When intermetallic Nb4W5Mo (P4/mmm, tetragonal) is calculated with DFT-r2SCAN, the a is 3.213 angstrom, the c lattice constant is 16.11 angstrom, the crystal density is 13.85 g/cm³ and the average nearest-neighbour interatomic distance is 2.776 angstrom.
When titanium tungsten chromium nitride (TiW2CrN4) (P3m1, trigonal) (-3.6% biaxial strain parallel to (0001)) is calculated with DFT-r2SCAN, the a is 2.736 angstrom, the c lattice constant is 22.43 angstrom, the crystal density is 11.96 g/cm³, the average nearest-neighbour interatomic distance is 2.092 angstrom, the d_min(Cr–first shell) is 1.992 angstrom and the maximum distance from Cr to its first-shell neighbors is 2.082 angstrom.
We ran DFT-HSE06 on antifluorite magnesium methanide (+1% axial strain in the [111] direction) and found that its a is 5.421 angstrom, its crystal density is 2.528 g/cm³, its average nearest-neighbour interatomic distance is 2.340 angstrom, its d_min(C–first shell) is 2.340 angstrom, its maximum distance from C to its first-shell neighbors is 2.368 angstrom and its avg. transverse strain εT is -0.243 %. In experiments on unstrained Mg2C (cubic, Fm-3m), the density is 2.503 g/cm³.
When C31H19N3 (Cc, monoclinic) (-1% biaxial strain parallel to (001)) is calculated with rVV10, the a is 16.39 angstrom, the lattice parameter b is 13.90 angstrom, the c lattice constant is 9.244 angstrom, the crystal density is 1.372 g/cm³, the average nearest-neighbour interatomic distance is 1.169 angstrom and the d_min(N–first shell) is 1.166 angstrom.
We ran DFT-r2SCAN on Ti2Rh8Zn3InGa2 (I4/mmm, tetragonal) and found that its a is 6.051 angstrom, its c lattice constant is 12.28 angstrom, its crystal density is 10.12 g/cm³ and its average nearest-neighbour interatomic distance is 2.613 angstrom.
We ran DFT-r2SCAN on intermetallic FeCo3Pt (P21/m, monoclinic) and found that its a is 5.759 angstrom, its lattice parameter b is 3.631 angstrom, its c lattice constant is 5.787 angstrom, its crystal density is 11.74 g/cm³, its average nearest-neighbour interatomic distance is 2.468 angstrom and its angle between the a and c axes of the conventional cell is 91.06 °.
We ran DFT-PBEsol on Np3Te4 (I-43d) and found that its a is 9.133 angstrom, its crystal density is 10.65 g/cm³ and its average nearest-neighbour interatomic distance is 3.096 angstrom. Experiment gives it a = 9.405 Å (diffraction).
When zirconium aluminum sulfide (Zr3AlS) (Cmcm, orthorhombic) is calculated with DFT-r2SCAN, the a is 3.527 angstrom, the lattice parameter b is 12.13 angstrom, the c lattice constant is 9.426 angstrom, the crystal density is 5.478 g/cm³ and the average nearest-neighbour interatomic distance is 2.572 angstrom.
When Ba2MgSeO6 (Fm-3m, cubic) is calculated with DFT-r2SCAN, the a is 7.963 angstrom, the crystal density is 6.234 g/cm³, the average nearest-neighbour interatomic distance is 2.062 angstrom, the d_min(Mg–first shell) is 2.148 angstrom and the maximum distance from Mg to its first-shell neighbors is 2.148 angstrom.
When AuVF6 (R-3) is calculated with DFT-HSE06, the a is 5.460 angstrom, the c lattice constant is 15.02 angstrom, the crystal density is 4.650 g/cm³, the average nearest-neighbour interatomic distance is 1.869 angstrom, the d_min(Au–first shell) is 2.482 angstrom and the maximum distance from Au to its first-shell neighbors is 2.482 angstrom.
We ran r2SCAN+rVV10 on niobium tungsten rhenium sulfide (Nb2WReS8) (Pmm2, orthorhombic) (Pmm2 ordered phase, 57% dissimilar pairs) and found that its a is 3.228 angstrom, its lattice parameter b is 12.31 angstrom, its c lattice constant is 5.603 angstrom, its crystal density is 6.059 g/cm³ and its average nearest-neighbour interatomic distance is 2.410 angstrom.
We ran DFT-PBEsol on intermetallic CoCu (Pmma, orthorhombic) (pressure: 20 GPa) and found that its a is 3.967 angstrom, its lattice parameter b is 2.367 angstrom, its c lattice constant is 4.278 angstrom, its crystal density is 10.13 g/cm³, its average nearest-neighbour interatomic distance is 2.351 angstrom and its mean distance d_avg of the 12 nearest atoms from the Cu site is 2.427 angstrom.
We ran DFT-PBEsol on Eu2BiSb2 (Immm) and found that its a is 4.404 angstrom, its lattice parameter b is 7.678 angstrom, its c lattice constant is 8.781 angstrom, its crystal density is 8.461 g/cm³, its average nearest-neighbour interatomic distance is 3.183 angstrom and its d_min(Bi–first shell) is 3.187 angstrom.
When C14H12N2S4 (P-1, triclinic) (pressure: 2 GPa) is calculated with HSE06+D3, the a is 4.230 angstrom, the lattice parameter b is 8.686 angstrom, the c lattice constant is 9.215 angstrom, the crystal density is 1.718 g/cm³ and the average nearest-neighbour interatomic distance is 1.195 angstrom.
We ran DFT-PBEsol on intermetallic Co2Au3In2Bi (Pmm2, orthorhombic) (pressure: 8 GPa) and found that its a is 4.328 angstrom, its lattice parameter b is 6.199 angstrom, its c lattice constant is 5.110 angstrom, its crystal density is 13.90 g/cm³, its average nearest-neighbour interatomic distance is 2.657 angstrom and its d_min(Au–first shell) is 2.715 angstrom.
When intermetallic SrCa3Pt2Pd (R3m, rhombohedral) (R3m ordered phase, 50% dissimilar pairs) is calculated with DFT-r2SCAN, the a is 4.953 angstrom, the c lattice constant is 24.70 angstrom, the crystal density is 6.689 g/cm³ and the average nearest-neighbour interatomic distance is 2.989 angstrom.
We ran r2SCAN+rVV10 on monogermane (GeH4) (C2/c, monoclinic) (remark: doubtful: two programs disagree under rev-vdW-DF2) and found that its a is 6.573 angstrom and its lattice parameter b is 7.831 angstrom.
We ran DFT-HSE06 on zircon lutetium vanadate and found that its a is 7.053 angstrom, its c lattice constant is 6.224 angstrom, its crystal density is 6.219 g/cm³, its average nearest-neighbour interatomic distance is 1.793 angstrom, its d_min(O–first shell) is 1.698 angstrom and its maximum distance from O to its first-shell neighbors is 1.698 angstrom. In experiments on it, a = 7.024, c = 6.229 Å (zircon-type, single crystal, 296 K, single-crystal X-ray diffraction) and the density is 6.23 g/cm³ (zircon type).
We ran DFT-r2SCAN on tantalum diarsenide (TaAs2) (C2/m, monoclinic) and found that its a is 9.371 angstrom, its lattice parameter b is 3.418 angstrom, its c lattice constant is 7.804 angstrom, its crystal density is 10.13 g/cm³, its average nearest-neighbour interatomic distance is 2.603 angstrom and its angle between the a and c axes of the conventional cell is 119.8 °. Measurements on TaAs2 (C2/m) find a = 9.329, b = 3.385, c = 7.753 Å (powder XRD, on the paper's own axes) and a density of 10.34 g/cm³ (NbAs2 type, X-ray density, X-ray diffraction).
When stannous selenide (SnSe) (P21/m, monoclinic) (-1% axial strain in the [100] direction) is calculated with rVV10, the a is 4.352 angstrom, the lattice parameter b is 4.335 angstrom, the c lattice constant is 6.278 angstrom, the crystal density is 5.798 g/cm³, the average nearest-neighbour interatomic distance is 2.791 angstrom and the d_min(Sn–first shell) is 2.791 angstrom. When unstrained SnSe (orthorhombic, Pnma) is measured, the density is 6.18 g/cm³.
When lead selenide (Pb5Se7) (C2/m, monoclinic) is calculated with DFT-PBEsol (remark: doubtful), the a is 12.47 angstrom, the c lattice constant is 13.34 angstrom and the angle between the a and c axes of the conventional cell is 102.1 °.
When SnSb2O6 (C2/c, monoclinic) (-2.4% biaxial strain parallel to (001)) is calculated with DFT-r2SCAN, the a is 16.78 angstrom, the lattice parameter b is 4.735 angstrom, the c lattice constant is 5.614 angstrom, the crystal density is 6.823 g/cm³, the average nearest-neighbour interatomic distance is 1.961 angstrom and the maximum distance from O to its first-shell neighbors is 2.090 angstrom.
When NbWS2Se2 (Pm, monoclinic) is calculated with r2SCAN+D3(BJ), the a is 5.732 angstrom, the lattice parameter b is 3.306 angstrom, the c lattice constant is 12.64 angstrom, the crystal density is 6.918 g/cm³, the average nearest-neighbour interatomic distance is 2.472 angstrom and the angle between the a and c axes of the conventional cell is 90.54 °.
When intermetallic InGaBi2 (I-42d, tetragonal) is calculated with DFT-r2SCAN, the a is 6.564 angstrom, the c lattice constant is 13.05 angstrom, the crystal density is 7.116 g/cm³, the average nearest-neighbour interatomic distance is 2.798 angstrom, the d_min(Ga–first shell) is 2.757 angstrom and the maximum distance from Ga to its first-shell neighbors is 2.757 angstrom.
When intermetallic Pt5Pd (P4/mmm, tetragonal) is calculated with DFT-r2SCAN, the a is 2.783 angstrom, the c lattice constant is 11.78 angstrom, the crystal density is 19.69 g/cm³ and the average nearest-neighbour interatomic distance is 2.777 angstrom.
When intermetallic YZnSn (P63/mmc, hexagonal) (+0.5% biaxial strain parallel to (0001)) is calculated with DFT-r2SCAN, the a is 4.576 angstrom, the crystal density is 6.688 g/cm³ and the average nearest-neighbour interatomic distance is 2.840 angstrom.
When InGa2TeSe2 (P3m1, trigonal) (-2% biaxial strain parallel to (0001)) is calculated with HSE06+D3, the a is 3.876 angstrom, the c lattice constant is 25.69 angstrom, the crystal density is 5.363 g/cm³, the average nearest-neighbour interatomic distance is 2.553 angstrom, the d_min(Se–first shell) is 2.493 angstrom and the maximum distance from Se to its first-shell neighbors is 2.604 angstrom.
When Nb6CuAsP (P-6, hexagonal) (+1.2% biaxial strain parallel to (0001)) is calculated with DFT-r2SCAN, the a is 7.082 angstrom, the c lattice constant is 3.454 angstrom, the crystal density is 8.046 g/cm³, the average nearest-neighbour interatomic distance is 2.568 angstrom, the d_min(Cu–first shell) is 2.528 angstrom and the maximum distance from Cu to its first-shell neighbors is 2.528 angstrom.
When intermetallic Eu2Mn6Co8Ga3 (R-3m, rhombohedral) is calculated with PBE+U, the a is 8.644 angstrom and the c lattice constant is 12.74 angstrom.
When intermetallic Sc3VRu4 (R-3m, rhombohedral) is calculated with DFT-r2SCAN, the a is 4.444 angstrom, the c lattice constant is 21.78 angstrom, the crystal density is 7.889 g/cm³ and the average nearest-neighbour interatomic distance is 2.625 angstrom.
When keatite (silicon(IV) oxide) (P43212, tetragonal) (-1.5% axial strain in the [001] direction) is calculated with DFT-PBEsol, the a is 7.552 angstrom, the c lattice constant is 8.957 angstrom, the crystal density is 2.344 g/cm³, the average nearest-neighbour interatomic distance is 1.615 angstrom, the d_min(O–first shell) is 1.612 angstrom and the maximum distance from O to its first-shell neighbors is 1.621 angstrom. When unstrained SiO2 (amorphous, fused quartz glass) is measured, the density is 2.2 g/cm³ (293 K). When unstrained SiO2 (keatite, tetragonal, P41212) is measured, a = 7.456, c = 8.604 Å.
We ran DFT-PBEsol on intermetallic FeCo3Pd (P1, triclinic) (Cm configuration) and found that its a is 2.558 angstrom, its lattice parameter b is 4.383 angstrom, its c lattice constant is 5.634 angstrom, its crystal density is 9.760 g/cm³ and its average nearest-neighbour interatomic distance is 2.456 angstrom.